DFT results

When orthorhombic Cr1 Ge2 S1 Se2 in No. 71 is calculated with SCAN, the electronic DOS in a window of about ±0.4 eV centered on the Fermi energy is 0.262 states/eV per atom, the spin polarization P close to the Fermi level is 97.66 % and the largest on-site spin moment is 3.819 Bohr magnetons.
We ran HSE06@PBE on rhombohedral Ga1 In1 O3 in No. 148 and found that its calculated E$_{g}$ (direct) is 3.143 eV. In the lab, Ga1 In1 O3 (β-Ga2O3 type, C2/m) shows a band gap of 3.3 eV (approximate).
We ran PBE on a neutral Ga self-interstitial in trigonal Al1 Ga1 In4 N6 in No. 156 (36-atom supercell, elemental reference states) (remark: doubtful: it includes the strain energy of another functional's geometry) and found that its energy of formation is 4.10 eV.
We ran PBE on the (010) orthorhombic Al1 Nb1 O4 surface in No. 65 (9.9 Å slab) and found that its average nearest-neighbor distance is 1.919 angstrom, its geometric slab thickness excluding atomic radii is 9.112 angstrom and its minimum interatomic distance is 1.868 angstrom.
When the (10-10) trigonal Al1 Ga5 N6 surface in No. 157 (14.3 Å slab) is calculated with PBEsol, the surface formation energy is 1.88 J m⁻².
When L12 Fe$_{3}$Pt in No. 221 is calculated with MACE-MPA-0 (machine-learned potential), the mean atomic volume is 13.1 Å3/atom. When it is measured, the volume is 14.49 Å³/atom (diffraction).
When a neutral Ti-on-Si antisite (site 4 of 4) in TiSiC2 in P3m1 (48-atom cell) is calculated with PBEsol, the average outward breathing displacement of the defect's nearest neighbours is 0.101 angstrom and the largest host-atom relaxation distance is 0.107 angstrom.
When a sheet of monoclinic As2 S1 Se2 in No. 8 (1 layer thick) is calculated with LDA, the calculated E$_{gap}$ is 0.91 eV. Experiment gives bulk As2 S1 Se2 (amorphous) an optical gap of 1.62 eV (298 K, photon energy where absorption coefficient is about 8 cm-1, optical transmission).
When the (010) orthorhombic O4 Ti1 V1 surface in No. 65 (9.8 Å slab) is calculated with PBEsol, the total magnetic moment per atom is 0.17 μB/atom.
We ran PBEsol+D3 on the (010) monoclinic C4 Ca1 Mg1 surface in No. 8 (3.7 Å slab) and found that its ionization potential (IP) is 6.74 eV.
We ran r²SCAN0 on CuAgGa2Se4 in I-4 (remark: doubtful: it includes the strain energy of another functional's geometry) and found that its excess enthalpy over a mechanical mixture of I-42d AgGaSe$_{2}$ and I-42d CuGaSe$_{2}$ is 11.22 meV per atom.
We ran PBEsol0 on neutral Ga on the In site (site 3 of 3) in monoclinic ordered In$_{0.6}$Ga$_{0.4}$As in No. 8 (periodic cell with 30 atoms) and found that its calculated largest spacing between adjacent energy levels near the Fermi level is 0.357 eV and its calculated E$_{LUMO}$ − E$_{HOMO}$ is 0.357 eV.
We ran PBEsol on a neutral Al vacancy in trigonal Al1 In1 N3 Sc1 in No. 156 (periodic cell with 24 atoms) (remark: doubtful: the moment doesn't fit the electron count, so bands are partly filled on this k-mesh) and found that its calculated largest spacing between adjacent energy levels near the Fermi level is 1.543 eV and its calculated E$_{LUMO}$ − E$_{HOMO}$ is 0.000 eV.
We ran PBE+D3(BJ) on monoclinic O4 P1 Sb1 in No. 11 and found that its static ε$_{r}$ is 20.9.
We ran LDA on S on the I site in a sheet of Cd1 I2 (+1% in-plane biaxial strain, 12.5% S doping) and found that its net spin magnetization integrated over the cell is 1 Bohr magnetons and its largest on-site spin moment is 0.353 Bohr magnetons.
When the (100) orthorhombic ordered NiGe$_{0.5}$Si$_{0.5}$ surface in No. 31 (6.8 Å slab) is calculated with LDA, the work function is 4.70 eV.